Simulation summary

compound	space group	case	theory	calculated bandgap [eV]	measured
ordered In₀.₅Al₀.₅Sb	#156	(112̄0)-oriented surface, 4.5 Å thick layer	LDA	1.5	-
MgZrTiO₅	#38	-	r²SCAN	3.5	-
WMoS2Se2	Cm	sheet, 1 layer	LDA	1.7	WMoS2Se2 (alloy, P63/mmc): optical gap = 1.74 eV (nanostructure, UV-Vis absorbance)
Be₃LaYAs₄	#187	-	PBEsol	0.0	-